First-principles data

intermetallic Zr3TaPt4Pd8 (I4/mmm)
functional: EAM (force field)
volume: 16.9 Å³ per atom

zirconium niobium chromium nitride ZrNb3CrN5 (Imm2)
functional: PBEsol
volume: 10.4 Å³ per atom

intermetallic UAu2 (P6/mmm)
functional: PBEsol
remark: not the ground state
volume: 19.4 Å³ per atom
measured: volume = 20.31 Å³/atom (diffraction)

C16H4F6P2S2 (P-1)
functional: HSE06+D3(BJ)
volume: 12.5 Å³ per atom

Sr2AuZn (P21/m), +0.75% biaxial strain in the (001) plane
functional: r²SCAN
volume: 30.5 Å³ per atom

magnesium zirconium nitride MgZr3N (Pm-3m)
functional: AM05
volume: 18.0 Å³ per atom

intermetallic Au4Ni (I4/mmm)
functional: PET-OMat-S (machine-learned potential)
volume: 16.4 Å³ per atom

Pb4CdS3Se2 (I4/mmm), uniaxial strain ∥ [001]: -1.2%
functional: HSE06
volume: 26.7 Å³ per atom

P (Pa-3)
functional: rev-vdW-DF2
volume: 32.7 Å³ per atom
measured: P (Cmce): volume = 19.03 Å³/atom (293 K, diffraction)

TaMo3Se8 (P-6m2)
functional: rev-vdW-DF2
volume: 20.9 Å³ per atom

cesium rubidium nickel iodide CsRbNiI5 (Imm2)
functional: PBEsol
volume: 41.4 Å³ per atom

potassium thallium iodide KTlI2 (R-3m), under 4 GPa pressure
functional: vdW-DF-cx
volume: 36.0 Å³ per atom